Computed values

In experiments on SnCu (P63/mmc), the volume is 19.33 Å³/atom (diffraction). Calculations on SnCu [R-3m] with PET-OMat-S (machine-learned potential) yield a volume of 19.1 Å³/atom. With rVV10, we obtain for NiCoS2 [P-4m2] (+1% strain applied along the [100] axis) a volume of 16.7 Å³/atom. When unstrained YNiSb (F-43m) is measured, the volume is 20.96 Å³/atom (diffraction). With PET-MAD-S 1.6+D3(BJ) (machine-learned potential), we obtain for half-Heusler YNiSb (under biaxial strain of -1.2% in the (001) plane) a volume of 20.4 Å³/atom. With r2SCAN meta-GGA, we obtain for SmIr2Si2 [I4/mmm] a volume of 17.1 Å³/atom. Calculations on Al4Se3SCl4 [P3m1] with PET-OMAD-S+D3(BJ) (machine-learned potential) yield a volume of 23.8 Å³/atom. With DFT-LDA, we obtain for In2Ga2AlAs5 [I-4m2] a volume of 24.3 Å³/atom. With HSE06 hybrid DFT, we obtain for FeIn2 [Fmmm] (remark: not the ground state) a volume of 20.5 Å³/atom. With PET-OMat-S (machine-learned potential), we obtain for Mg2CdO3 [P-3m1] (2 GPa) a volume of 10.8 Å³/atom. With DFT (PBEsol), we obtain for PdCuGa2 [Fm-3m] a volume of 13.9 Å³/atom. With AM05, we obtain for TiP [R3m] a volume of 15.0 Å³/atom. Calculations on SnGe3C2 [P3m1] (-0.8% biaxial strain in the (0001) plane) with OFR2 yield a volume of 16.7 Å³/atom. With PET-OMat-S (machine-learned potential), we obtain for In2AlPSb2 [Cm] (2 GPa) a volume of 29.5 Å³/atom. Calculations on Cu3TaSe4 [P-43m] with TM yield a volume of 21.3 Å³/atom. Calculations on CrHfAs2 [P-3m1] (under biaxial strain of -1% in the (0001) plane) with PET-OMat-S (machine-learned potential) yield a volume of 18.3 Å³/atom. Calculations on YPt2Ag [I4/mmm] with r2SCAN meta-GGA yield a volume of 18.1 Å³/atom. Calculations on Ru2Ga3 [I4/mmm] with r²SCAN-L yield a volume of 14.0 Å³/atom. In experiments on FeGa2S4 (P-3m1), the volume is 19.91 Å³/atom (diffraction). With SCAN+rVV10, we obtain for FeGa2S4 [P-42m] (remark: not the ground state) a volume of 20.5 Å³/atom. Calculations on VSi [P213] with r2SCAN meta-GGA yield a volume of 13.1 Å³/atom. With r2SCAN meta-GGA, we obtain for PdPt2Sb2 [R-3m] (+1% uniaxial strain along [1-100]) a volume of 20.0 Å³/atom. With SevenNet-l3i5 (machine-learned potential), we obtain for VW2C2 [Immm] a volume of 11.3 Å³/atom. Calculations on Mg3ZnCd2Cl6 [C2/m] with r2SCAN meta-GGA (remark: doubtful: it relaxed to a cell whose proportions differ from the given one's by over 8%) yield a volume of 27.0 Å³/atom. With DFT (PBEsol), we obtain for AgCd2InS4 [I-42m] (-4.5% biaxial strain in the (001) plane) a volume of 23.6 Å³/atom. Experimentally, unstrained TiRu (Pm-3m) has a volume of 14.42 Å³/atom (diffraction). With DFT (PBEsol), we obtain for B2 TiRu (-3% strain applied along the [111] axis) a volume of 14.0 Å³/atom. With DFT-LDA, we obtain for MgPtIn [F-43m] a volume of 20.3 Å³/atom.